{"formula": "rock-salt tin(II) selenide", "sg": "Fm-3m", "expt.": "a = 6.02 Å (halite, 298 K); SnSe (Pnma): density 6.18 g/cm³ (theoretical (fully dense) density)", "xc": "DFT-PBE", "lattice constant a [Å]": 6.051, "density [g/cm³]": 5.926, "mean distance to the nearest neighbour [Å]": 3.026}
{"formula": "LuCuSn", "sg": "P63mc", "xc": "PBE+rVV10L", "density of states within about 0.2 eV of the Fermi level [states/eV per atom]": 0.154}
{"formula": "Al3B4N6P", "sg": "Imm2", "case": "+3% biaxial strain in the (100) plane, other dimensions held", "xc": "DFT-PBE", "theoretical band gap [eV]": 0.00}
{"formula": "ordered Mg0.5Zn0.5O", "sg": "P3m1", "case": "+1% biaxial strain in the (0001) plane", "xc": "PBEsol+D3", "lowest optical phonon at the zone centre (negative if imaginary) [cm⁻¹]": 131.3}
{"formula": "PtPd2NiGe4", "sg": "Pm", "case": "-0.75% biaxial strain in the (001) plane", "xc": "DFT-PBE", "longest distance from Ni to its first shell of neighbours [Å]": 2.551, "strain normal to the (001) plane [%]": 0.923}
{"formula": "ZrPtGe", "sg": "F-43m", "case": "at 6 GPa", "expt.": "ZrPtGe (Pnma) at ambient pressure: volume 16.91 Å³/atom (295 K, diffraction)", "xc": "SCAN", "volume [Å³/atom]": 18.5}
{"formula": "CuPt-ordered InAlP2", "sg": "R3m", "xc": "PET-MAD-S 1.6 (machine-learned potential)", "energy relative to the P3m1 order with 17% unlike pairs [meV/atom]": -0.377}
{"formula": "Sn2ZrNbO6", "sg": "R3m", "case": "on the lattice of Sn2ZrTiO6", "xc": "DFT-PBEsol", "density of states within about 0.2 eV of the Fermi level [states/eV per atom]": 0.456}